monoclinic Hf3ZrS7Se (Cm, monoclinic) by PET-OMat-S+D3(BJ) (machine-learned potential) -> incompressibility 40 GPa
rhombohedral KBiO2 (R-3m, rhombohedral) by PBE+D4 -> C13 40.40 GPa, C33 106.7 GPa, C44 34.27 GPa, ν_H 0.266, longitudinal wave velocity of the polycrystalline aggregate 4.320 km s⁻¹, transverse elastic wave velocity in the polycrystal 2.439 km s⁻¹
trigonal SnCO4 (P321, trigonal) by HSE06@PBE -> computed band gap E_g 2.7 eV
Mo2SSeTe2 (P3m1), +2% biaxial strain in the (0001) plane by DFT-LDA (remark: doubtful: the gap is so narrow that the bands may be crossed or inverted) -> computed band gap E_g 0.0 eV
WReS3Te (P3m1) by PBE+D3(BJ) -> total magnetic moment per atom 0.0 μB per atom
zinc blende ZnS (F-43m), -2% biaxial strain in the (001) plane by Stillinger-Weber (force field) -> volume 19 A^3/atom; vs observed: unstrained ZnS (F-43m): volume = 19.09 Å³/atom (diffraction)
B2 cobalt monoaluminide (Pm-3m, cubic), under 15 GPa pressure by SevenNet-0 (machine-learned potential) (remark: without LO-TO splitting) -> highest optical phonon frequency at Γ 316 cm-1
Pb2SnSe3 (P-3m1), at 2 GPa by PET-OMAD-S (machine-learned potential) -> volume 27 A^3/atom